{"formula": "Ti3VSi4", "sg": "Pm", "xc": "DFT-PBEsol", "density of states N(E) averaged over approximately EF ± 0.2 eV [states/eV per atom]": 0.550}
{"formula": "TiHf2CN2", "sg": "Imm2", "xc": "PW91", "density of states N(E) averaged over approximately EF ± 0.2 eV [states/eV per atom]": 0.322}
{"formula": "NiPt", "sg": "R-3m", "experiment": "Ni0.5Pt0.5 (alloy, Fm-3m): ordered moment = 0.28 μB (for Ni, magnetic diffuse neutron scattering)", "xc": "DFT (LDA)", "density of states N(E) averaged over approximately EF ± 0.2 eV [states/eV per atom]": 1.582, "⟨vF⟩ [10⁵ m/s]": 3.237, "spin polarization around the Fermi energy [%]": -58.42, "largest atomic spin magnetic moment [Bohr magnetons]": 0.748}
{"formula": "NbHf2N3", "sg": "P-3m1", "case": "+1.5% uniaxial strain along [0001]", "xc": "DFT-PBEsol", "density of states N(E) averaged over approximately EF ± 0.2 eV [states/eV per atom]": 0.323, "axial stress under uniaxial loading (tensile positive) [GPa]": 4.949}